Computed values

formula & symmetry & system & theory & result & experiment \\
\hline
tantalum phosphide (TaP) & P$\bar{6}$m2 & - & PBE & calculated density 11.05 g/cm^3; mean nearest-neighbour (NN) spacing 2.541 angstrom; lattice parameter along the a axis 3.320 angstrom; c 3.335 angstrom; ⟨d$_{NN}$⟩ (Ta site, 6-fold coordination) 2.541 angstrom & TaP (NbAs type, I41md): density 10.9 g/cm³ \\
barium lead hafnium oxide (BaPbHf$_2$O$_6$) & Amm2 & - & PBE & calculated density 8.916 g/cm^3 & - \\
ruthenium mercury carbide (Ru$_3$HgC) & Pm$\bar{3}$m & -1% axial strain in the [110] direction & PBE & calculated density 12.46 g/cm^3; mean nearest-neighbour (NN) spacing 2.212 angstrom; minimum first-shell distance around C 2.046 angstrom; distance from C to its farthest first-shell neighbor 2.054 angstrom; avg. transverse strain ε$_T$ 0.323 % & - \\
zirconium tantalum nitride (Zr$_4$Ta$_3$N$_7$) & C2/m & - & PBEsol & calculated density 10.66 g/cm^3; mean nearest-neighbour (NN) spacing 2.209 angstrom; lattice parameter along the a axis 13.79 angstrom; cell length b 3.165 angstrom; c 7.731 angstrom; lattice angle β of the conventional cell 111.9 deg & - \\
S$_2$Se$_2$SnZr & P3m1 & - & PBE+D3(BJ) & calculated density 5.012 g/cm^3; mean nearest-neighbour (NN) spacing 2.619 angstrom; lattice parameter along the a axis 3.720 angstrom; c 11.95 angstrom; ⟨d$_{NN}$⟩ (Zr site, 6-fold coordination) 2.628 angstrom & - \\
CsBaBr3 & Pnma & - & PBE & calculated density 3.579 g/cm^3; mean nearest-neighbour (NN) spacing 3.323 angstrom; lattice parameter along the a axis 8.969 angstrom; cell length b 12.28 angstrom; c 8.591 angstrom; ⟨d$_{NN}$⟩ (Ba site, 6-fold coordination) 3.239 angstrom & CsBaBr3 (phase not stated): density 3.8 g/cm³ (single crystal, Eu-doped) \\
InGaPBi & P3m1 & - & PBE & calculated density 5.954 g/cm^3; mean nearest-neighbour (NN) spacing 2.625 angstrom; lattice parameter along the a axis 4.301 angstrom; c 7.389 angstrom; ⟨d$_{NN}$⟩ (Bi site, 4-fold coordination) 2.849 angstrom & - \\
tetragonal O$_3$SrTi & - & - & PBEsol & calculated density 5.152 g/cm^3; mean nearest-neighbour (NN) spacing 2.089 angstrom; lattice parameter along the a axis 5.499 angstrom; c 7.824 angstrom; shortest interatomic distance involving Ti 1.953 angstrom & a = 5.507, c = 7.796 Å (50 K); O3SrTi (Pm-3m): density 5.123 g/cm³ (298 K) \\
cubic O$_3$PbZr & Pm$\bar{3}$m & - & PBE & calculated density 7.893 g/cm^3; mean nearest-neighbour (NN) spacing 2.262 angstrom; lattice parameter along the a axis 4.177 angstrom; ⟨d$_{NN}$⟩ (Zr site, 6-fold coordination) 2.089 angstrom & density 7.9826 g/cm³ (cubic perovskite, 520 K, X-ray density from lattice constant), a = 4.161 Å (cubic perovskite, 520 K) \\
NiAs-type BiRh & - & - & PBE & calculated density 11.95 g/cm^3; mean nearest-neighbour (NN) spacing 2.806 angstrom; lattice parameter along the a axis 4.179 angstrom; c 5.732 angstrom; ⟨d$_{NN}$⟩ (Rh site, 8-fold coordination) 2.821 angstrom & density 12.5 g/cm³ (X-ray), a = 4.094, c = 5.663 Å (B8_1 (NiAs type)) \\
ErAuSn intermetallic & F$\bar{4}$3m & - & PBE & calculated density 10.30 g/cm^3; mean nearest-neighbour (NN) spacing 2.935 angstrom; lattice parameter along the a axis 6.777 angstrom; ⟨d$_{NN}$⟩ (Er site, 4-fold coordination) 2.935 angstrom & a = 6.605 Å (powder X-ray diffraction) \\
magnesium cobalt oxide (MgCoO$_2$) & R$\bar{3}$m & - & PBEsol & calculated density 5.226 g/cm^3; mean nearest-neighbour (NN) spacing 2.081 angstrom; lattice parameter along the a axis 2.940 angstrom; c 14.68 angstrom; ⟨d$_{NN}$⟩ (Co site, 6-fold coordination) 2.114 angstrom & - \\
calcium tin titanium oxide (Ca$_2$SnTiO$_6$) & P4/mmm & - & PBEsol & calculated density 4.666 g/cm^3; mean nearest-neighbour (NN) spacing 2.093 angstrom; lattice parameter along the a axis 3.942 angstrom; c 7.849 angstrom; ⟨d$_{NN}$⟩ (Ca site, 12-fold coordination) 2.784 angstrom & - \\
Zn4ReGa & F-43m & - & PBEsol & calculated density 10.38 g/cm^3; mean nearest-neighbour (NN) spacing 2.575 angstrom; lattice parameter along the a axis 6.919 angstrom; ⟨d$_{NN}$⟩ (Zn site, 6-fold coordination) 2.446 angstrom & - \\
Br$_6$K$_2$Se & Fm$\bar{3}$m & +0.5% axial strain in the [110] direction & r2SCAN & calculated density 3.654 g/cm^3; mean nearest-neighbour (NN) spacing 2.829 angstrom; minimum first-shell distance around K 3.707 angstrom; distance from K to its farthest first-shell neighbor 3.728 angstrom; avg. transverse strain ε$_T$ -0.145 % & - \\
AgBiO2 & P4mm & - & PBE+D3(BJ) & calculated density 9.562 g/cm^3; mean nearest-neighbour (NN) spacing 2.290 angstrom; lattice parameter along the a axis 4.073 angstrom; c 3.652 angstrom; ⟨d$_{NN}$⟩ (Bi site, 4-fold coordination) 2.271 angstrom & - \\
ordered Ga$_{0.5}$Al$_{0.5}$As & P3m1 & - & PBEsol & calculated density 4.486 g/cm^3; mean nearest-neighbour (NN) spacing 2.454 angstrom; lattice parameter along the a axis 4.000 angstrom; c 13.17 angstrom; ⟨d$_{NN}$⟩ (As site, 4-fold coordination) 2.456 angstrom & - \\
gold sodium telluride (AuNaTe$_4$) & P2/c & - & PBEsol & calculated density 6.581 g/cm^3; mean nearest-neighbour (NN) spacing 2.745 angstrom; lattice parameter along the a axis 9.579 angstrom; cell length b 4.427 angstrom; c 10.07 angstrom; lattice angle β of the conventional cell 120.3 deg & - \\
PtAlPb & Imma & - & LDA & calculated density 12.57 g/cm^3; mean nearest-neighbour (NN) spacing 2.704 angstrom; lattice parameter along the a axis 5.604 angstrom; cell length b 6.091 angstrom; c 6.644 angstrom; ⟨d$_{NN}$⟩ (Al site, 4-fold coordination) 2.653 angstrom & - \\
NiAgCu intermetallic & P3m1 & - & PBEsol & calculated density 9.888 g/cm^3; mean nearest-neighbour (NN) spacing 2.519 angstrom; lattice parameter along the a axis 2.654 angstrom; c 6.335 angstrom; ⟨d$_{NN}$⟩ (Ni site, 12-fold coordination) 2.609 angstrom & - \\
HfPbS$_2$Sb$_2$ & P4mm & - & r2SCAN & calculated density 7.808 g/cm^3; mean nearest-neighbour (NN) spacing 2.703 angstrom; lattice parameter along the a axis 4.052 angstrom; c 8.981 angstrom; ⟨d$_{NN}$⟩ (Pb site, 5-fold coordination) 2.923 angstrom & - \\
calcium oxide (CaO$_2$) & I4/mmm & - & r2SCAN & calculated density 3.308 g/cm^3; mean nearest-neighbour (NN) spacing 1.817 angstrom; lattice parameter along the a axis 3.282 angstrom; c 6.717 angstrom; ⟨d$_{NN}$⟩ (Ca site, 10-fold coordination) 2.473 angstrom & density 3.23 g/cm³, a = 3.54, c = 5.91 Å (C11) \\
AsCaIZn & Pmm2 & - & PBE & calculated density 3.502 g/cm^3; mean nearest-neighbour (NN) spacing 2.683 angstrom; lattice parameter along the a axis 4.359 angstrom; cell length b 4.930 angstrom; c 6.780 angstrom; ⟨d$_{NN}$⟩ (Zn site, 2-fold coordination) 2.390 angstrom & - \\
half-Heusler ZrNiSn & F-43m & - & PBEsol & calculated density 7.978 g/cm^3; mean nearest-neighbour (NN) spacing 2.628 angstrom; lattice parameter along the a axis 6.070 angstrom; ⟨d$_{NN}$⟩ (Zr site, 4-fold coordination) 2.628 angstrom & density 7.81 g/cm³ (MgAgAs type, X-ray density, X-ray powder diffraction), a = 6.11 Å (half-Heusler, MgAgAs type) \\